DFT results

Task: estimate the HSE06 hybrid DFT result for MgTl2Cl8 (space group C2/m).
Answer: computed minimum vertical gap between the valence and conduction bands 3.06 eV and bandgap calculated with spin–orbit coupling (SOC) 2.99 eV

Q: What does HSE06 hybrid DFT give for Tb2(CN2)3 (space group C2/m) (remark: 4f levels left out)?
A: The computed minimum vertical gap between the valence and conduction bands is 3.77 eV.

Q: What does r²SCAN+rVV10 give for ordered Cd0.4Zn0.6S (space group C2)?
A: The computed minimum vertical gap between the valence and conduction bands is 2.08 eV.

Task: estimate the HSE06 hybrid DFT result for Ta3NaO8 (space group P21/c).
Answer: computed minimum vertical gap between the valence and conduction bands 5.28 eV and bandgap calculated with spin–orbit coupling (SOC) 5.17 eV

Q: What does HSE06 hybrid DFT give for ZrCu2Li2Se4 (space group C2/m)?
A: The computed minimum vertical gap between the valence and conduction bands is 0.54 eV.

Task: estimate the HSE06 hybrid DFT result for Pt3Zr3Sb4 (space group I-43d).
Answer: computed minimum vertical gap between the valence and conduction bands 1.37 eV

Q: What does HSE06 hybrid DFT give for Al2GeO5 (space group Cmcm)?
A: The computed minimum vertical gap between the valence and conduction bands is 6.02 eV.

Q: What does HSE06 hybrid DFT give for Ta4Sr2Ba3O15 (space group P-3m1)?
A: The computed minimum vertical gap between the valence and conduction bands is 4.47 eV.

Task: estimate the HSE06 hybrid DFT result for yttrium selenate (Y2(SeO4)3) (space group Pbcn).
Answer: computed minimum vertical gap between the valence and conduction bands 6.34 eV and bandgap calculated with spin–orbit coupling (SOC) 6.34 eV

Task: estimate the HSE06 hybrid DFT result for LiNbO3-type magnesium titanate.
Answer: computed minimum vertical gap between the valence and conduction bands 5.39 eV, crystallographic density Dx 3.94 g/cm3 and decomposition energy ΔEd (compound minus competing phases) 24 meV/atom
Measurements on MgTiO3 (R-3) find a band gap of 3.7 eV (298 K). Measurements on MgTiO3 (hexagonal, R-3) find a density of 3.91 g/cm³.

Q: What does HSE06 hybrid DFT give for ZrMgN2 (space group R-3m)?
A: The computed minimum vertical gap between the valence and conduction bands is 3.17 eV and the bandgap calculated with spin–orbit coupling (SOC) is 2.01 eV.

Q: What does r²SCAN+rVV10 give for lithium aluminum selenide (LiAlSe2) (space group Pna21)?
A: The computed minimum vertical gap between the valence and conduction bands is 3.80 eV.
Measurements on it find a band gap of 3.6 eV (powder, optical band gap).

Task: estimate the HSE06 hybrid DFT result for Mg3Zr2O7 (space group I4/mmm).
Answer: computed minimum vertical gap between the valence and conduction bands 2.53 eV and bandgap calculated with spin–orbit coupling (SOC) 2.02 eV

Q: What does HSE06 hybrid DFT give for BaNa5I7 (space group Cmcm)?
A: The computed minimum vertical gap between the valence and conduction bands is 4.53 eV and the bandgap calculated with spin–orbit coupling (SOC) is 4.04 eV.

Q: What does r2SCAN meta-GGA give for VAgOF4 (space group P21/c)?
A: The computed minimum vertical gap between the valence and conduction bands is 1.82 eV.

Q: What does HSE06 hybrid DFT give for InSbSe3 (space group R3m)?
A: The computed minimum vertical gap between the valence and conduction bands is 0.76 eV and the bandgap calculated with spin–orbit coupling (SOC) is 0.59 eV.
In experiments on InSbSe3 (Pnma), the band gap is 0.92 eV (optical measurement). In experiments on InSbSe3 (α, orthorhombic), the band gap is 1.1 eV.

Task: estimate the HSE06 hybrid DFT result for BiAlB2O6 (space group R-3).
Answer: computed minimum vertical gap between the valence and conduction bands 5.80 eV, bandgap calculated with spin–orbit coupling (SOC) 4.48 eV, crystallographic density Dx 5.77 g/cm3 and decomposition energy ΔEd (compound minus competing phases) 24 meV/atom

Q: What does HSE06 hybrid DFT give for HfSnO4 (space group P2/c)?
A: The computed minimum vertical gap between the valence and conduction bands is 5.25 eV and the bandgap calculated with spin–orbit coupling (SOC) is 5.20 eV.

Task: estimate the HSE06 hybrid DFT result for Te17Se12 (space group P1).
Answer: computed minimum vertical gap between the valence and conduction bands 0.76 eV

Task: estimate the HSE06 hybrid DFT result for MgZn4Se5 (space group P3m1).
Answer: computed minimum vertical gap between the valence and conduction bands 2.45 eV, bandgap calculated with spin–orbit coupling (SOC) 2.31 eV, crystallographic density Dx 4.75 g/cm3 and decomposition energy ΔEd (compound minus competing phases) 11 meV/atom

Task: estimate the HSE06 hybrid DFT result for Bi2WO6 (space group Aea2).
Answer: computed minimum vertical gap between the valence and conduction bands 3.55 eV, crystallographic density Dx 9.11 g/cm3 and decomposition energy ΔEd (compound minus competing phases) -37 meV/atom
Experimentally, Bi2WO6 (Pca21) has a density of 9.5 g/cm³.

Task: estimate the HSE06 hybrid DFT result for AgGePS (space group Pca21).
Answer: computed minimum vertical gap between the valence and conduction bands 1.73 eV and bandgap calculated with spin–orbit coupling (SOC) 1.72 eV

Task: estimate the HSE06 hybrid DFT result for In2Rb4S5 (space group P-1).
Answer: computed minimum vertical gap between the valence and conduction bands 3.15 eV and bandgap calculated with spin–orbit coupling (SOC) 3.14 eV

Task: estimate the HSE06 hybrid DFT result for Ta2Mn2Mg2O9 (space group P-3c1).
Answer: computed minimum vertical gap between the valence and conduction bands 4.45 eV and bandgap calculated with spin–orbit coupling (SOC) 4.18 eV